We ran SCAN on the (010) surface plane of GaAlS₃ (Pnma, #62) (7.1 Å thick film) and found that its ionization potential (IP) is 6.97 eV. When the (110) surface of YSc2In2N5 (I4/mmm) (7.0 Å film) is calculated with PBEsol, the ionization potential (IP) is 3.81 eV. When the (010) surface of TiVO4 (P21/m) (11.0 Å film) is calculated with mBEEF, the ionization potential (IP) is 5.86 eV. When the (101) surface plane of KGaPo₂ (I4/mcm, #140) (8.2 Å thick film) is calculated with HSE06, the ionization potential (IP) is 4.90 eV. When the (11-20) surface of MgHgZn2Te4 (P3m1) (8.8 Å film) is calculated with PBEsol, the ionization potential (IP) is 5.34 eV. We ran PBEsol on the (110) surface plane of SrSiAs₂ (I-42d, #122) (12.6 Å thick film) and found that its ionization potential (IP) is 4.09 eV. Measurements on CsPbBr3 (orthorhombic perovskite, Pnma) find an ionisation energy of 6.53 eV (film, UPS with fitted band onset). When the (100) surface of CsPbBr3 (Cmcm) (8.9 Å film) is calculated with r2SCAN, the ionization potential (IP) is 5.81 eV. We ran WC on the In_Ga defect in a sheet of GaBNP (1 in every 8 substituted) and found that its ionization potential (IP) is 5.41 eV.